First-principles data

Compound & Space group & System & Method & Remark & Result & measured \\
\hline
orthorhombic SiSe2 & - & - & RPBE & it relaxed far from the starting structure & volume 48 Å³/atom & volume = 28.28 Å³/atom (diffraction) \\
vysotskite (PdS) & P42/m & - & RPBE & - & lattice constant a 6.577 Å; lattice constant c 6.724 Å & a = 6.443, c = 6.623 Å (tetragonal) \\
rock-salt RbF & - & - & vdW-DF2 & - & formation energy -2.9 eV/atom & formation enthalpy = -557.7 kJ/mol, or -2.89 eV/atom (B1, 298.15 K) \\
Ca3Fe2Si3O12 & Ia-3d & - & B3LYP & - & spin moment of Fe 4.05 μB & - \\
marcasite-type FeSe2 & - & - & revPBE+D3 & - & elastic constant C33 259 GPa; elastic constant C44 76.8 GPa; elastic constant C66 132 GPa & - \\
IrS2 & Pnma & r²SCAN-relaxed geometry & G0W0@PBE & - & computed least direct gap 1.07 eV & optical gap = 0.9 eV (orthorhombic, polycrystal, p-type) \\
cubic Laves phase NbCr2 & - & - & LAK & - & lattice constant a 7.215 Å & a = 6.99 Å (MgCu2 type) \\
CsCl-type TiRu & - & - & AM05 & - & volume 14 Å³/atom & volume = 14.42 Å³/atom (diffraction) \\
ilmenite NaBiO3 & R-3 & - & RPBE & - & lattice constant a 5.725 Å; lattice constant c 16.755 Å & a = 5.567, c = 15.989 Å (ilmenite, powder neutron diffraction) \\
Eu3In2P4 & Pnnm & - & RPBE & - & lattice constant a 6.779 Å; lattice constant b 16.149 Å; lattice constant c 4.344 Å & a = 6.699, b = 16.097, c = 4.271 Å (90 K, diffraction, on the paper's own axes) \\
ErPdSb & F-43m & - & PBE & - & elastic constant C33 143 GPa; elastic constant C44 48.8 GPa; elastic constant C66 48.8 GPa & - \\
K2WO4 & C2/m & - & r²SCAN+rVV10, corrected for spin-orbit coupling & - & computed band gap 5.2 eV & - \\